First-principles data

formula & space group & theory & volume [Å³ per atom] & expt. \\
\hline
Lu2Ni3B6 & Cmmm & DFT-r2SCAN & 10 & volume = 10.29 Å³/atom (diffraction) \\